According to HSEsol, K2CuIn3Se6 in C2/c has a mean atomic volume of 28.8 Å³ per atom. When K2CuIn3Se6 (C2/c) is measured, the volume is 28.88 Å³/atom (293 K, diffraction). At the LAK level, rock salt strontium sulfide in Fm-3m, No. 225 shows a mean atomic volume of 28.1 Å³ per atom. Experimentally, it has a volume of 27.27 Å³/atom (diffraction). According to PBE0, cubic cesium silver bismuth chloride has a mean atomic volume of 32.4 Å³ per atom. As measured, Cs2AgBiCl6 (Fm-3m) has a volume of 31.43 Å³/atom (293 K, diffraction). At the rVV10 level, alunite (KAl3(SO4)2(OH)6) shows a mean atomic volume of 9.5 Å³ per atom. Measurements on it find a volume of 9.42 Å³/atom (diffraction).